Simulation summary

formula & symmetry & case & theory & remark & maximum zone-center phonon frequency (no LO-TO splitting) [cm⁻¹] & experiment \\
\hline
NaTiS$_2$ & #166 & - & PET-OMAD-S (machine-learned potential) & without LO-TO splitting & 385 & - \\
PtCu$_3$ & #221 & +1.5% (111) biaxial strain & SevenNet-l3i5 (machine-learned potential) & without LO-TO splitting & 218 & - \\
delafossite CuAlO2 & R-3m & -0.5% biaxial strain in the (0001) plane & DFT (PBEsol) & without LO-TO splitting & 759 & unstrained CuAlO2 (delafossite 3R, R-3m): highest zone-centre phonon 773 cm⁻¹ (powder, 300 K, Raman spectroscopy) \\
InAlN$_2$ & #160 & - & DFT (PBEsol) & without LO-TO splitting & 716 & - \\
MgZnO$_2$ & #160 & +1.5% (0001) biaxial strain & DFT (LDA) & without LO-TO splitting & 556 & - \\
Ru$_2$RhNi & #156 & - & DFT (PBEsol) & without LO-TO splitting & 281 & - \\
β-Sn & #141 & external pressure of 3 GPa & MACE-MPA-0 (machine-learned potential) & without LO-TO splitting & 129 & Sn (β-Sn, I41/amd): highest zone-centre phonon 126.6 cm⁻¹ (Γ5 mode, zero-pressure value of fit to pressure data, Raman spectroscopy) \\
D022 NbAl$_3$ & - & - & PET-OMAD-S (machine-learned potential) & without LO-TO splitting & 337 & - \\
ZrPd$_2$ & #139 & - & DFT (PBEsol) & without LO-TO splitting & 182 & - \\
rock-salt RbI & Fm-3m & - & DFT (LDA) & without LO-TO splitting & 85 & RbI (Fm-3m): highest zone-centre phonon 76 cm⁻¹ (film, far-infrared transmission) \\
chalcopyrite ZnSnAs$_2$ & - & - & PET-OMAD-S (machine-learned potential) & without LO-TO splitting & 240 & - \\
HfZrN$_2$ & #187 & - & DFT (PBEsol) & without LO-TO splitting & 653 & - \\